Computed values

monoclinic Cd₃ZnS₃Se [Pm, no. 6]
functional: GGA-PBEsol
volume per atom: 24.2 Å3/atom

GeSb2Te4 [R-3m]
functional: SevenNet-l3i5 (machine-learned potential)
volume per atom: 30.6 Å3/atom

BaMnF4 [Cmc21], no spin
functional: r2SCAN meta-GGA
volume per atom: 14.2 Å3/atom
measured: BaMnF4 (Cmc21): volume 15.93 Å³/atom (245 K, diffraction)

rhombohedral Pb₃Ge₂Se₅ [R3̄m, no. 166]
functional: PET-OMat-S (machine-learned potential)
volume per atom: 27.0 Å3/atom

trigonal Y₂Ge₂O₅ [P3̄m1, no. 164]
functional: rev-vdW-DF2
volume per atom: 14.7 Å3/atom

monoclinic Sn₂CGe [Pm, no. 6]
functional: GGA-PBEsol
volume per atom: 19.2 Å3/atom

AgZnVF6 [P-31c]
functional: PBE+U
volume per atom: 13.2 Å3/atom

rhombohedral KCuBrI [R3m, no. 160], at p = 1.5 GPa
functional: GGA-PBEsol
volume per atom: 27.0 Å3/atom

CaCdZn [Ima2], +1.5% biaxial strain in the (001) plane
functional: PET-OMAD-S (machine-learned potential)
volume per atom: 23.0 Å3/atom

4H-zinc sulfide [P6₃mc, no. 186]
functional: GGA-PBE
volume per atom: 20.2 Å3/atom
measured: volume 19.81 Å³/atom (4-layer polytype, diffraction)

ZrSnO4 [Cmmm]
functional: PET-OMat-S (machine-learned potential)
volume per atom: 12.9 Å3/atom

cubic Ag₃CdNiSe₄ [P4̄3m, no. 215], +1% [001] uniaxial strain
functional: PET-OMat-S (machine-learned potential)
volume per atom: 25.4 Å3/atom

trigonal Sn₅Ge₇ [P3, no. 143]
functional: PET-OMat-S (machine-learned potential)
volume per atom: 29.0 Å3/atom

monoclinic W₂MoS₃Se₃ [Cm, no. 8], -0.8% isotropic strain within the (001) plane
functional: PET-OMat-S+D3(BJ) (machine-learned potential)
volume per atom: 18.5 Å3/atom

Al2GaP2As [P3m1], -3% biaxial strain in the (10-10) plane
functional: PET-OMAD-S (machine-learned potential)
volume per atom: 20.3 Å3/atom

monoclinic PtNiGeSi [P2₁, no. 4], +2% isotropic strain within the (100) plane
functional: PET-OMat-S (machine-learned potential)
volume per atom: 14.7 Å3/atom